Simulation summary

- Ge1 Se1, two-dimensional crystal, +6% uniaxial strain along the shortest lattice vector: HSE06@PBE (remark: doubtful: the k-points may have missed a band edge, or a crossing of bands) calculated electronic band gap 0.92 eV
- Cl1 O4 P1 Y4 [C2/m]: PBE calculated electronic band gap 0.75 eV
- Al1 Ga1 In2 O6 [Cm]: LDA calculated electronic band gap 1.43 eV
- Co1 F6 Ti1 [P4/mmm], P4/mmm atomic arrangement with 67% mixed pairs: LDA calculated electronic band gap 0.00 eV
- Si2CGe [Cm], +2.4% uniaxial strain along [100], other dimensions held: GFN1-xTB (tight binding) calculated electronic band gap 0.00 eV
- Hf1 N6 Ti3 Zr2 [C2/m], (001) biaxial strain, ε = -1.5%: PBEsol calculated electronic band gap 0.00 eV
- Pb1 S3 Sn4 Te2 [R3m]: HSE03 calculated electronic band gap 0.16 eV
- Ti6GaBSb [P-6], +1% uniaxial strain along [0001]: PBEsol calculated electronic band gap 0.00 eV
- ordered Ge0.25Si0.75 [R3m], at 4 GPa: PBEsol calculated electronic band gap 0.35 eV
- O6 Pb1 Sr1 Ti2 [Imm2], uniaxially strained by +1.5% along [001]: HSE06 calculated electronic band gap 3.63 eV [observed: Pb0.5Sr0.5TiO3 (alloy): optical gap = 3.55 eV (film)]
- Co7 Ge6 Zr4 [Im-3m], (111) biaxial strain, ε = +3.6%: PW91 calculated electronic band gap 0.00 eV
- ZnCu2 [I4/mmm], on the lattice of MgCu2: PW91 calculated electronic band gap 0.00 eV
- Cd3 S1 Se3 Zn1 [Cm], (001) biaxial strain, ε = +3%: HSE06@PBE calculated electronic band gap 1.38 eV
- ordered W0.5Mo0.5Te2, two-dimensional crystal, +1% uniaxial strain along the shortest lattice vector: PBE calculated electronic band gap 0.00 eV
- Fe3 Li3 O8 Te1 [R-3m], uniaxially strained by +1.6% along [0001]: r2SCAN+rVV10 calculated electronic band gap 0.00 eV
- CsCl-type CsI [Pm-3m], -3.6% equibiaxial strain in (110), other strain components zero: PBEsol calculated electronic band gap 3.70 eV [observed: unstrained CsI (Pm-3m): band gap = 6.4 eV]
- chalcopyrite-type ZnGeP2: HSE06@PBE calculated electronic band gap 1.86 eV [observed: band gap = 2.2 eV (chalcopyrite, 0 K, direct)]
- N2 Ta1 Ti1 [P-6m2], at 4 GPa: r2SCAN+rVV10 calculated electronic band gap 0.00 eV
- La1 O3 Sc1 [P3m1]: HSE06 calculated electronic band gap 5.25 eV [observed: La1 O3 Sc1 (Pnma): band gap = 6.0 eV (onset of optical conductivity)]
- C1 Hf1 [Fm-3m], fixed NbC cell: LDA calculated electronic band gap 0.00 eV
- Si2 Zr1 [I4/mmm]: LDA calculated electronic band gap 0.00 eV [observed: Si2 Zr1 (Cmcm): band gap = 0 eV (metallic, no gap)]
- Cd1 In2 Se4 [I-42m], (001) biaxial strain, ε = +2.4%: HSE06@PBE calculated electronic band gap 1.44 eV [observed: unstrained Cd1 In2 Se4 (α): band gap = 1.61 eV (83 K, indirect, unpolarized, photoconductivity)]
- ordered MoS1.5Se0.5 [P3m1], (0001) biaxial strain, ε = +1.5%: PBE0@PBE calculated electronic band gap 1.71 eV [observed: MoS1.5Se0.5 (alloy, P63/mmc): optical gap = 1.79 eV (1 layer, photoluminescence)]
- Ag1 Li2 P1 [P63/mmc]: TPSS calculated electronic band gap 0.00 eV